First-principles data

ordered Mg0.25Cd0.5Zn0.25S [P3m1], -3.6% uniaxial strain along [11-20] by HSE06@PBE → calculated smallest direct gap 2.509 eV
Al2O3 [Pnnm] by PBEsol → calculated smallest direct gap 3.296 eV [expt.: Al2O3 (sapphire, R-3c): band gap 9.0 eV (300 K)]
LiSbS2 [R-3m] by LDA → calculated smallest direct gap 0.880 eV
ordered Hf0.5Zr0.5O2 [P21/c], +3% biaxial strain in the (001) plane by HSE06@PBE → calculated smallest direct gap 5.460 eV
spinel MgGa2O4, -1% biaxial strain in the (001) plane by WC → calculated smallest direct gap 2.997 eV
rutile GeO2, started as rutile by PBE0 → calculated smallest direct gap 3.525 eV [expt.: band gap 4.68 eV (rutile, 10 K, optical absorption)]
beta-Y2Si2O7 [C2/m], +3% biaxial strain in the (001) plane, other dimensions held by PBEsol → calculated smallest direct gap 4.535 eV
ordered BaZr0.5Ti0.5O3 [P4mm] by B3LYP → calculated smallest direct gap 4.365 eV
Ca3AsSb [Pm-3m] by PBE0@PBE → calculated smallest direct gap 1.627 eV
LiSbSe2 [Cm] by HSE06 (remark: doubtful: the step to a band edge, which was taken from another method's bands, may not hold here) → calculated smallest direct gap 0.421 eV
ordered In0.5Sc0.5N [P4/mmm], on the lattice of YScN2 by HSE03 → calculated smallest direct gap 1.194 eV
ZnSnO2 [P4mm] by LDA → calculated smallest direct gap 1.839 eV
CaMg2Bi2 [P-3m1] by PBE → calculated smallest direct gap 0.641 eV
monoclinic Ag2CO3, -0.8% uniaxial strain along [010] by GW (G₀W₀@PBE) → calculated smallest direct gap 2.519 eV
ScZnInO4 [R3m], +1% biaxial strain in the (0001) plane by r2SCANh → calculated smallest direct gap 3.180 eV
ordered YAl0.5Ga0.5O3 [R3] by PBEsol → calculated smallest direct gap 3.681 eV
ordered InGa0.5Al0.5S3 [P-6m2] by LDA → calculated smallest direct gap 0.425 eV
K2Na2OI2 [I4/mmm], at 2 GPa by HSE06@PBE → calculated smallest direct gap 3.099 eV
WN2 [P63/mmc], +1.2% uniaxial strain along [0001] by PW91 → calculated smallest direct gap 1.714 eV
B2NP [R3m], +1.6% biaxial strain in the (11-20) plane, other dimensions held by r2SCAN → calculated smallest direct gap 1.259 eV
SiGe [P21/m], -2.4% biaxial strain in the (001) plane by B3LYP → calculated smallest direct gap 1.395 eV
SnZrO3 [Pm-3m] by PBE0 → calculated smallest direct gap 3.359 eV
AuCu7O4 [P2/m] by HSEsol → calculated smallest direct gap 1.772 eV
ordered Cd0.4Zn0.6Se0.6Te0.4 [R3m] by PBE+D3 (remark: doubtful: the gap is so narrow that the bands may be crossed or inverted) → calculated smallest direct gap 0.078 eV
Ta2NbVO10 [Pm] by revPBE → calculated smallest direct gap 1.623 eV
ordered Hg0.5Zn0.5S0.5Se0.5 [R3m], at 4 GPa by SCAN (remark: doubtful: the gap is so narrow that the bands may be crossed or inverted) → calculated smallest direct gap 0.108 eV
ScNaF4 [R-3m] by mBJ → calculated smallest direct gap 7.009 eV
3C-SiC [F-43m] by GW (G₀W₀@PBEsol) → calculated smallest direct gap 5.576 eV [expt.: smallest direct gap 6.0 eV (3C, 298 K)]
CdI2, 2D sheet by HSE06@PBE → calculated smallest direct gap 3.570 eV
CaMgS2 [R-3m] by PBE → calculated smallest direct gap 3.479 eV
ordered Cd0.5Hg0.5Cl2 [C2/m] by LDA → calculated smallest direct gap 2.310 eV
ordered Ge0.5Sn0.5S2, 2D sheet by HSE06+D3(BJ) → calculated smallest direct gap 2.017 eV